* BaZn2O3 (space group Immm, #71): GGA-PBEsol highest Gamma-point phonon wavenumber of the calculated cell 558.8 cm-1
* C2F6S (space group P2_1/m, #11), pressurized to 3 GPa: PET-MAD-S 1.6+D3(BJ) (machine-learned potential) (remark: without LO-TO splitting) ω_max(Γ) 1808 cm-1
* Hf2Al (space group P6_3/mmc, #194): GGA-PBEsol lowest zone-center optical phonon frequency (negative if imaginary) 78.81 cm-1
* ZrNbS3Te (space group P3m1, #156): r²SCAN+rVV10 (remark: without LO-TO splitting) ω_max(Γ) 361 cm-1
* RbHgBiBr3Cl3 (space group P1): r²SCAN mean atomic volume 36.9 A^3/atom
* Ti2TaAl3 (space group P2/m, #10): HSE12s+SOC mean atomic volume 16.1 A^3/atom
* BaAgSn3 (space group I4mm, #107): PET-OMat-S (machine-learned potential) VRH shear modulus G 13.67 GPa, VRH Young's modulus 37.06 GPa, single-crystal elastic constant C11 55.70 GPa, single-crystal elastic constant C12 44.95 GPa, single-crystal elastic constant C13 29.68 GPa, single-crystal elastic constant C33 64.67 GPa
* Ti4CdC2P (space group P-6m2, #187): r²SCAN+SOC formation energy from the elements -0.90 eV per atom
* Ru2CuNi (space group P4mm): r²SCAN N(E) within ~0.2 eV of EF 1.091 states/eV per atom, avg. Fermi velocity vF 3.515 10⁵ m/s, unscreened plasma energy averaged over polarisation directions 6.079 eV, in-plane Drude plasma frequency 6.555 eV, c-axis Drude plasma frequency 4.991 eV, ρ0λ averaged over transport directions 5.764 10⁻¹⁶ Ω m²
* RuP4 (space group C222_1, #20): LAK formation energy from the elements -0.41 eV per atom
* Ti3Mo3RhCu (space group R3): GGA-PBEsol mean atomic volume 14.7 A^3/atom
* rhombohedral LaAlO3 (space group R-3c, #167), uniaxially strained by +2% along [11-20], zero transverse strain: HSE06+BSE RI at 589 nm (incl. excitons) 2.159; vs expt.: unstrained LaAlO3 (R-3c): refractive index = 2 (at 1240 nm, spectroscopic ellipsometry)
* SrMgPdZn (space group R3m, #160): BEEF-vdW N(E) within ~0.2 eV of EF 0.528 states/eV per atom, avg. Fermi velocity vF 6.246 10⁵ m/s
* Nb3Co (space group Pm-3n, #223): GGA-PBEsol lowest zone-center optical phonon frequency (negative if imaginary) 118.9 cm-1, λep 0.421, electron mean free path at room temperature 4.501 nm
* NbWSSe3 (space group P3m1, #156), pressurized to 4 GPa: rVV10 mean atomic volume 20.0 A^3/atom
* ZrHfS3Te (space group P3m1, #156): r²SCAN+rVV10 (remark: without LO-TO splitting) ω_max(Γ) 324 cm-1
* MgMnCo2 (space group P4/mmm, #123), -1.5% isotropic strain within the (001) plane: HSE03 (remark: doubtful: it relaxed to a cell whose proportions differ from the given one's by over 8%) total magnetic moment per atom 1.90 Bohr magnetons per atom
* MnInGaTe4 (space group I-4): GGA-PBEsol (remark: not the ground state; without LO-TO splitting) ω_max(Γ) 204 cm-1
* InAlBP3 (space group Pmn2_1, #31): r²SCAN formation energy from the elements -0.31 eV per atom
* ZrTiTe4Br4 (space group C2): rev-vdW-DF2 mean atomic volume 30.4 A^3/atom
* Ba2PdAuP2 (space group P-6m2, #187), pressurized to 4 GPa: GGA-PBEsol volume change -4.984 %
* InAl4SbAs4 (space group Imm2), at 6 GPa: r²SCAN+D4 (remark: without LO-TO splitting) ω_max(Γ) 398 cm-1
* GaAl2In2BAs6 (space group Cm, #8): GAM E_mix (ref. GaAl4BAs6 and GaIn4BAs6, both Cm) 2.799 meV atom⁻¹
* YbMn2Sb2 (space group P-3m1, #164): GGA-PBEsol lowest zone-center optical phonon frequency (negative if imaginary) 71.01 cm-1
* Mg2CdZn3Te6 (space group P3m1), +1.6% biaxial strain in the (0001) plane: GGA-PBEsol E(ε) − E(0) 3.752 meV atom⁻¹, average in-plane normal stress (+ tensile, − compressive) 1.204 GPa
* Sr2Co3Ge (space group R-3m): r²SCAN (remark: doubtful: it relaxed to a cell whose proportions differ from the given one's by over 8%) bulk elastic modulus 60 GPa
* Al4NP2As (space group Pmm2), +1% uniaxial strain along [001], other dimensions held: GGA-PBEsol E(ε) − E(0) 0.631 meV atom⁻¹, uniaxial stress σ (positive in tension) 1.181 GPa
* Sc6RuP2 (space group P-62m, #189): PBEsol+SOC theoretical energy band gap 0.00 eV
* NaLi2AsBr6 (space group R-3): GGA-PBEsol single-crystal elastic constant C13 6.77 GPa, single-crystal elastic constant C33 17.00 GPa, single-crystal elastic constant C44 5.95 GPa, Poisson's ratio from the Hill-averaged bulk and shear moduli 0.249, polycrystalline longitudinal sound velocity 2.680 km s⁻¹, speed of sound (shear waves, polycrystal) 1.549 km s⁻¹
* SnGeO4 (space group I41md): PBE0 theoretical minimum direct band gap 3.792 eV
* rocksalt InN, uniaxially strained by +1.5% along [110]: HSE density 8.508 g cm⁻³, average nearest-neighbor distance 2.304 angstrom, shortest bond length from In to its first coordination sphere 2.304 angstrom, maximum distance from In to its first-shell neighbors 2.336 angstrom, average strain perpendicular to the loading direction -0.358 %; vs expt.: unstrained InN (hexagonal, P63mc): density = 6.88 g/cm³ (298 K)
* AgInSn (space group Ima2, #46): HSE N(E) within ~0.2 eV of EF 0.339 states/eV per atom